| Compound | Space group | Case | Theory | Remark | Result | expt. |
|---|---|---|---|---|---|---|
| Mg-Sn-Al compound Mg$_{6}$SnAl | No. 123 | +1% equibiaxial strain in (100) | HSE06 | - | theoretical band-gap energy 0.0 eV | - |
| Sr$_{2}$P$_{2}$O$_{2}$Se$_{3}$ | No. 12 | - | MACE-MPA-0 (machine-learned potential) | - | lowest zone-center optical phonon frequency (negative if imaginary) -128.1 cm^-1 | - |
| Cr-Fe-Al compound Cr$_{3}$FeAl$_{4}$ | No. 123 | - | mBEEF | not the ground state | theoretical band-gap energy 0.0 eV | - |
| Cu2GeSe3 | Cc | +2.4% shear strain between [100] and [010] | AM05 | doubtful: the gap is so narrow that the bands may be crossed or inverted | theoretical band-gap energy 0.1 eV | unstrained Cu2GeSe3 (Cc): band gap = 0.81 eV (300 K, optical absorption edge) |
| RhCo$_{3}$C (rhodium cobalt carbide) | No. 221 | - | r2SCAN | - | net spin moment 1.3 μB/atom | - |
| Sc$_{4}$P$_{3}$Bi | No. 221 | - | r2SCAN | - | bulk modulus B 89 GPa | - |
| NaAgIn$_{2}$Se$_{4}$ (sodium silver indium selenide) | No. 39 | - | PBEsol | - | heat of formation -0.5 eV per atom | - |
| Sb$_{4}$Ta$_{2}$O$_{11}$ | No. 2 | - | SevenNet-0 (machine-learned potential) | without LO-TO splitting | highest-frequency Γ mode without LO–TO splitting 864 cm^-1 | - |
| YScO3 | Pnma | -1% uniaxial strain along [001] | evGW0@r2SCAN | - | theoretical band-gap energy 7.2 eV | YScO3 (phase not stated): band gap = 5.8 eV (film, co-sputtered on Ge) |
| Gd$_{2}$Ni$_{8}$PbGe (gadolinium nickel lead germanide) | No. 71 | - | SOGGA | doubtful: it includes the strain energy of another functional's geometry | heat of formation -0.4 eV per atom | - |
| ordered Ta$_{0.5}$Nb$_{0.5}$Ir$_{3}$ | No. 187 | +4.5% equibiaxial strain in (0001) | TM | - | theoretical band-gap energy 0.0 eV | - |
| Sc2S3 | Fddd | - | PBEsol | - | theoretical direct band gap 0.840 eV | band gap = 2.53 eV (powder, diffuse reflection spectroscopy) |
| ordered Sn$_{0.25}$Ge$_{0.75}$Se$_{0.75}$Te$_{0.25}$ | No. 38 | +2% equibiaxial strain in (100) | r2SCAN0 | - | theoretical direct band gap 1.342 eV; median of the optical transition energies 2.661 eV | - |
| ordered In$_{0.875}$Ga$_{0.125}$As$_{0.5}$Sb$_{0.5}$ | No. 6 | - | PET-OMat-S (machine-learned potential) | - | G$_{H}$ 21.02 GPa; Hill-averaged Young's modulus 54.24 GPa; Poisson's ratio ν$_{H}$ in the Hill approximation 0.290; empirical Vickers hardness estimate 3.174 GPa; longitudinal wave speed c$_{L}$ in a polycrystal 3.649 km s⁻¹; isotropic aggregate V$_{S}$ 1.983 km s⁻¹ | - |
| Ta-Ti-Mo-Pd compound TaTiMo$_{5}$Pd | No. 71 | - | HSE06 | - | N(E) within ~0.2 eV of E$_{F}$ 0.726 states/eV per atom | - |
| TiWN (titanium tungsten nitride) | No. 129 | - | r2SCAN | - | elastic tensor component C$_{33}$ 531.1 GPa; elastic tensor component C$_{44}$ 124.1 GPa; Poisson's ratio ν$_{H}$ in the Hill approximation 0.285; longitudinal wave speed c$_{L}$ in a polycrystal 6.286 km s⁻¹; isotropic aggregate V$_{S}$ 3.447 km s⁻¹; θ$_{D}$^el 500.5 K | - |
| Ag$_{2}$CdSiS$_{2}$Se$_{2}$ | No. 5 | uniaxial strain ε = -0.8% along [010] | HSE06 | - | V/N 24 Å^3/atom | - |
| Y-In-Al compound Y$_{3}$In$_{4}$Al$_{2}$ | No. 12 | - | HSE06 | - | V/N 24 Å^3/atom | - |
| Al7P6Sb | Cm | - | GW (G₀W₀@HSE06) | - | theoretical direct band gap 1.507 eV | - |
| zinc-blende Sn$_{0.5}$Ge$_{0.5}$ | - | - | PBEsol | - | bulk modulus B 53 GPa | - |
| Mg-Hf-Ag compound Mg$_{4}$HfAg$_{5}$ | No. 123 | - | r2SCAN | - | V/N 18 Å^3/atom | - |
| Co$_{3}$GeSi | No. 63 | -2.4% (001) biaxial strain, out-of-plane dimension fixed | PBEsol | - | N(E) within ~0.2 eV of E$_{F}$ 0.546 states/eV per atom; spin polarization around the Fermi energy -4.46 %; largest local spin magnetic moment μ$_{spin}$ 0.575 μ_B; mean in-plane normal stress in the tension-positive convention -12.32 GPa | - |
| vacancy-ordered double perovskite cesium tellurium chloride | No. 225 | - | r2SCAN | - | Poisson's ratio ν$_{H}$ in the Hill approximation 0.265; isotropic aggregate V$_{S}$ 1.414 km s⁻¹; θ$_{D}$^el 146.6 K | - |
| GeSi5 | P-3m1 | +2% uniaxial strain along [0001], other dimensions held | GFN1-xTB (tight binding) | - | direction-averaged hole mass m$_{h}$ (harmonic mean) 0.240 m₀; ΔE vs. the undeformed cell 4.194 meV per atom; uniaxial normal stress (compression negative) 2.962 GPa | - |